DFT results

Formula & Space group & Case & Method & Remark & Result & measured \\
\hline
intermetallic LaNi2Zn & P6_3/mmc, No. 194 & +1.5% equibiaxial strain in (10-10) & PBE & - & density of electronic states g(E) within roughly 0.4 eV on either side of the Fermi level 0.680 states/eV per atom; E_strained − E_unstrained 3.214 meV/atom; average of the two in-plane principal stresses (tension taken as positive) 2.158 GPa & - \\
CrBr2 & C2/m & - & PET-OMat-S (machine-learned potential) & not the ground state; doubtful: it includes the strain energy of another functional's geometry & E_form -0.77 eV atom⁻¹ & formation enthalpy -72.2 kcal/mol (monoclinic, 298 K) \\
ZrN (zirconium nitride) & P-6m2, No. 187 & - & SCAN & doubtful: it includes the strain energy of another functional's geometry & relative energy vs. the P63/mmc polymorph 359.9 meV/atom & - \\
TiW2MoS8 (titanium tungsten molybdenum sulfide) & P3m1, No. 156 & - & LDA & - & density of electronic states g(E) within roughly 0.4 eV on either side of the Fermi level 0.140 states/eV per atom & - \\
Sn3Ge2SiN8 & Pm, No. 6 & +1.5% strain along [100], no Poisson relaxation & RPBE & - & computed band gap 0.86 eV & - \\
HfZrNb2Si4 & Pmmm & - & PBEsol & - & density of electronic states g(E) within roughly 0.2 eV on either side of the Fermi level 0.501 states/eV per atom & - \\
ZrOS & F-43m & on the lattice of CeOS & PBE & - & ⟨dNN⟩ 2.646 Å; average of the 8 shortest interatomic distances from the Zr site 2.646 Å & - \\
ZnO (zinc oxide) & P6_3mc, No. 186 & - & PET-OMAD-S (machine-learned potential) & without LO-TO splitting & highest-frequency Γ mode without LO–TO splitting 536 cm-1 & - \\
Cd2SbCl & R3m, No. 160 & - & PET-OMat-S (machine-learned potential) & - & volume 35.2 A^3/atom & - \\
fergusonite yttrium niobate & - & uniaxial [001] strain of +0.75% & vdW-DF & doubtful: this method may have relaxed the cell to another structure than the given one & computed band gap 3.67 eV & unstrained YNbO4 (C2/c): band gap 4.1 eV (powder, absorption edge and luminescence excitation) \\
rock salt boron phosphide & - & - & r2SCAN+rVV10 & doubtful: it includes the strain energy of another functional's geometry & energy difference ΔE with respect to the zincblende phase 1203 meV/atom & - \\
TiV2NbO8 (titanium vanadium niobium oxide) & Cmmm, No. 65 & - & RPBE & - & total magnetic moment per atom 0.25 μB per atom & - \\